First-principles data

RhY2 (R-3m) (at the lattice parameters of La2Rh) was studied in DFT-HSE06 (remark: doubtful: it relaxed to a cell whose proportions differ from the given one's by over 8%; without LO-TO splitting), where its highest Γ-point phonon frequency equals 151 cm-1.
Ga2ScSrZn2 (P-3m1) (at the lattice parameters of SrYZn2Ga2) was studied in DFT-r2SCAN (remark: without LO-TO splitting), where its highest Γ-point phonon frequency equals 203 cm-1.
PdCuAsSe (P4/nmm) was studied in DFT-PBEsol (remark: without LO-TO splitting), where its highest Γ-point phonon frequency equals 231 cm-1.
Within DFT-r2SCAN, D022 niobium trialuminide ((110) in-plane biaxial strain of -2.4%, no out-of-plane cell relaxation) (remark: without LO-TO splitting) is found to have a highest Γ-point phonon frequency of 410 cm-1.
Ti3InN (Pm-3m) (+2% biaxial strain in the (001) plane, other dimensions held) was studied in PET-OMat-S (machine-learned potential) (remark: without LO-TO splitting), where its highest Γ-point phonon frequency equals 545 cm-1.
Within DFT-PBEsol, Pd2Zn3 (R-3m) (remark: without LO-TO splitting) is found to have a highest Γ-point phonon frequency of 214 cm-1.
Within DFT-PBEsol, LaMg2Zn2 (I4/mmm) ((110) biaxial strain, ε = -1%) (remark: without LO-TO splitting) is found to have a highest Γ-point phonon frequency of 279 cm-1.
PbCdSn2Se4 (Pmmm) (+2.25% shear strain between [100] and [010]) was studied in DFT-PBEsol (remark: without LO-TO splitting), where its highest Γ-point phonon frequency equals 145 cm-1.
Experiment gives CdO (rocksalt, Fm-3m) a highest zone-centre phonon of 262 cm⁻¹ (infrared measurements). Within DFT-r2SCAN, wurtzite CdO (P63mc) (remark: without LO-TO splitting) is found to have a highest Γ-point phonon frequency of 437 cm-1.
Within PET-OMAD-S (machine-learned potential), AlMgZr2 (P4/mmm) (remark: without LO-TO splitting) is found to have a highest Γ-point phonon frequency of 332 cm-1.
SrSiN2 (I-42d) was studied in DFT-PBEsol (remark: without LO-TO splitting), where its highest Γ-point phonon frequency equals 915 cm-1.
Within PBEsol+D3(BJ)-ATM, Cs2H6InNa (Fm-3m) (P = 3 GPa) (remark: without LO-TO splitting) is found to have a highest Γ-point phonon frequency of 1461 cm-1.